Nb4CN3 in R-3m by PET-OMAD-S (machine-learned potential) => VRH shear modulus G 137.4 GPa, Young's modulus (Voigt–Reuss–Hill average) 355.2 GPa, elastic stiffness constant C11 441.7 GPa, elastic stiffness constant C12 179.2 GPa, elastic stiffness constant C13 222.3 GPa, elastic stiffness constant C33 437.9 GPa
Ga4BAs5 in R3m by PET-OMAD-S (machine-learned potential) => VRH shear modulus G 42.05 GPa, Young's modulus (Voigt–Reuss–Hill average) 105.9 GPa, elastic stiffness constant C11 131.5 GPa, elastic stiffness constant C12 46.06 GPa, elastic stiffness constant C13 36.93 GPa, elastic stiffness constant C33 158.0 GPa
GaAl2BN4 in Fmm2 by PET-MAD-S 1.6 (machine-learned potential) => VRH shear modulus G 125.2 GPa, Young's modulus (Voigt–Reuss–Hill average) 316.1 GPa, maximum zone-centre phonon frequency ω_max of the modelled cell 909.3 cm^-1, total-energy difference E − E(ordered Pm) 0.517 meV atom⁻¹, VRH Poisson's ratio 0.262, Vickers hardness (empirical model) 18.91 GPa
In8P3As5 in Pm by PET-OMat-S+D3(BJ) (machine-learned potential) => VRH shear modulus G 26.86 GPa, Young's modulus (Voigt–Reuss–Hill average) 69.60 GPa, VRH Poisson's ratio 0.296, Vickers hardness (empirical model) 4.055 GPa, longitudinal wave velocity of the polycrystalline aggregate 4.201 km s⁻¹, transverse elastic wave velocity in the polycrystal 2.263 km s⁻¹
Sc2InGa2N5 in R3m by PET-OMat-S (machine-learned potential) => VRH shear modulus G 80.21 GPa, Young's modulus (Voigt–Reuss–Hill average) 210.7 GPa, elastic stiffness constant C11 350.0 GPa, elastic stiffness constant C12 139.1 GPa, elastic stiffness constant C13 88.58 GPa, elastic stiffness constant C33 363.4 GPa
Y2TaNbO8 in C2 by MACE-MPA-0 (machine-learned potential) => VRH shear modulus G 62.59 GPa, Young's modulus (Voigt–Reuss–Hill average) 163.6 GPa, VRH Poisson's ratio 0.307, longitudinal wave velocity of the polycrystalline aggregate 5.978 km s⁻¹, transverse elastic wave velocity in the polycrystal 3.155 km s⁻¹, θ_D^el 449.4 K
TaNb3N4 in P3m1 by MACE-MPA-0 (machine-learned potential) => VRH shear modulus G 41.89 GPa, Young's modulus (Voigt–Reuss–Hill average) 118.2 GPa, elastic stiffness constant C11 272.3 GPa, elastic stiffness constant C12 198.8 GPa, elastic stiffness constant C13 186.0 GPa, elastic stiffness constant C33 313.0 GPa
rock-salt titanium carbide in Fm-3m by PET-MAD-S 1.6 (machine-learned potential) => VRH shear modulus G 177.7 GPa, Young's modulus (Voigt–Reuss–Hill average) 430.1 GPa, elastic stiffness constant C11 500.7 GPa, elastic stiffness constant C12 120.8 GPa, elastic stiffness constant C44 170.0 GPa, VRH Poisson's ratio 0.210 [experiment: shear modulus = 186 GPa (single crystal, 298 K), Young's modulus = 451 GPa (NaCl type, 298 K), C11 = 514.5 GPa, C12 = 113 GPa, C44 = 175 GPa (cubic, single crystal, 298 K), Poisson's ratio = 0.19 (bulk value)]
LiScF4 (lithium scandium tetrafluoride) in R-3m by SevenNet-0 (machine-learned potential) => VRH shear modulus G 25.25 GPa, Young's modulus (Voigt–Reuss–Hill average) 66.26 GPa, elastic stiffness constant C11 131.2 GPa, elastic stiffness constant C12 50.80 GPa, elastic stiffness constant C13 30.72 GPa, elastic stiffness constant C33 72.65 GPa
D023 Pd3In, started as I4/mmm (form 1) by r2SCAN meta-GGA => VRH shear modulus G 53.16 GPa, Young's modulus (Voigt–Reuss–Hill average) 143.7 GPa, elastic stiffness constant C11 213.5 GPa, elastic stiffness constant C12 121.3 GPa, elastic stiffness constant C13 146.6 GPa, elastic stiffness constant C33 197.2 GPa
TiSn2S3Se3 in P3m1 by PET-OMat-S+D3(BJ) (machine-learned potential) => VRH shear modulus G 20.91 GPa, Young's modulus (Voigt–Reuss–Hill average) 53.35 GPa, elastic stiffness constant C11 112.2 GPa, elastic stiffness constant C12 38.74 GPa, elastic stiffness constant C13 15.42 GPa, elastic stiffness constant C33 42.72 GPa
KCu3O2 in R-3m by SevenNet-l3i5 (machine-learned potential) => VRH shear modulus G 5.19 GPa, Young's modulus (Voigt–Reuss–Hill average) 15.03 GPa, elastic stiffness constant C11 72.75 GPa, elastic stiffness constant C12 65.83 GPa, elastic stiffness constant C13 34.32 GPa, elastic stiffness constant C33 53.54 GPa
CrHfC2 in R-3m by SevenNet-0 (machine-learned potential) => VRH shear modulus G 110.3 GPa, Young's modulus (Voigt–Reuss–Hill average) 277.5 GPa, elastic stiffness constant C11 305.6 GPa, elastic stiffness constant C12 102.5 GPa, elastic stiffness constant C13 143.6 GPa, elastic stiffness constant C33 343.5 GPa
ZrO2 (zirconia) in Pnma by PET-OMAD-S (machine-learned potential) => VRH shear modulus G 23.31 GPa, Young's modulus (Voigt–Reuss–Hill average) 65.52 GPa, VRH Poisson's ratio 0.406, longitudinal wave velocity of the polycrystalline aggregate 6.709 km s⁻¹, transverse elastic wave velocity in the polycrystal 2.673 km s⁻¹, θ_D^el 327.3 K [experiment: ZrO2 (monoclinic, P21/c): shear modulus = 96.5 GPa; ZrO2 (phase not stated): Young's modulus = 210 GPa (ceramic, sintered), Poisson's ratio = 0.31 (engineering ceramic), longitudinal speed of sound = 7020 m/s (ceramic, sample density 5.70 g/cm3), transverse speed of sound = 3660 m/s (ceramic, sample density 5.70 g/cm3)]
Pb2BiTaS6 in C2/m by PET-OMat-S (machine-learned potential) => VRH shear modulus G 18.41 GPa, Young's modulus (Voigt–Reuss–Hill average) 49.98 GPa, VRH Poisson's ratio 0.358, longitudinal wave velocity of the polycrystalline aggregate 3.572 km s⁻¹, transverse elastic wave velocity in the polycrystal 1.681 km s⁻¹, θ_D^el 191.6 K
Pb3Zn2S4Se in R3m by MACE-MPA-0 (machine-learned potential) => VRH shear modulus G 18.35 GPa, Young's modulus (Voigt–Reuss–Hill average) 48.03 GPa, VRH Poisson's ratio 0.308, longitudinal wave velocity of the polycrystalline aggregate 3.282 km s⁻¹, transverse elastic wave velocity in the polycrystal 1.728 km s⁻¹, θ_D^el 194.3 K
Fe2PtNi in P3m1 by SevenNet-0 (machine-learned potential) => VRH shear modulus G 44.90 GPa, Young's modulus (Voigt–Reuss–Hill average) 126.8 GPa, elastic stiffness constant C11 292.6 GPa, elastic stiffness constant C12 233.1 GPa, elastic stiffness constant C13 176.8 GPa, elastic stiffness constant C33 393.4 GPa
SnSi2Ge3 in Imm2 by DFT (PBEsol) => VRH shear modulus G 47.17 GPa, Young's modulus (Voigt–Reuss–Hill average) 115.6 GPa, VRH Poisson's ratio 0.225, Vickers hardness (empirical model) 7.122 GPa, longitudinal wave velocity of the polycrystalline aggregate 5.350 km s⁻¹
MgScLuGe2 in Cmmm by SevenNet-l3i5 (machine-learned potential) => VRH shear modulus G 32.75 GPa, Young's modulus (Voigt–Reuss–Hill average) 85.86 GPa, VRH Poisson's ratio 0.311, longitudinal wave velocity of the polycrystalline aggregate 4.345 km s⁻¹, transverse elastic wave velocity in the polycrystal 2.276 km s⁻¹, θ_D^el 277.1 K
SrGa2P2 in P63/mmc by DFT (PBE) => VRH shear modulus G 44.37 GPa, Young's modulus (Voigt–Reuss–Hill average) 106.5 GPa, elastic stiffness constant C11 119.5 GPa, elastic stiffness constant C12 29.65 GPa, elastic stiffness constant C13 29.07 GPa
In8P2As3Sb3 in P3m1 by MACE-MPA-0 (machine-learned potential) => VRH shear modulus G 19.62 GPa, Young's modulus (Voigt–Reuss–Hill average) 51.82 GPa, elastic stiffness constant C11 73.88 GPa, elastic stiffness constant C12 38.99 GPa, elastic stiffness constant C13 29.33 GPa, elastic stiffness constant C33 90.53 GPa
HfCrTaN3 in P3m1 by PET-OMat-S (machine-learned potential) => VRH shear modulus G 120.5 GPa, Young's modulus (Voigt–Reuss–Hill average) 313.8 GPa, elastic stiffness constant C11 440.5 GPa, elastic stiffness constant C12 175.9 GPa, elastic stiffness constant C13 201.4 GPa, elastic stiffness constant C33 343.4 GPa
CdHgSSe in R3m by Stillinger-Weber (force field) => VRH shear modulus G 28.39 GPa, Young's modulus (Voigt–Reuss–Hill average) 73.10 GPa, elastic stiffness constant C11 97.29 GPa, elastic stiffness constant C12 37.33 GPa, elastic stiffness constant C13 35.96 GPa, elastic stiffness constant C33 103.4 GPa
Al4SnO8 in C2/m by SevenNet-0 (machine-learned potential) => VRH shear modulus G 76.61 GPa, Young's modulus (Voigt–Reuss–Hill average) 196.8 GPa, VRH Poisson's ratio 0.284, longitudinal wave velocity of the polycrystalline aggregate 7.814 km s⁻¹, transverse elastic wave velocity in the polycrystal 4.290 km s⁻¹, θ_D^el 642.5 K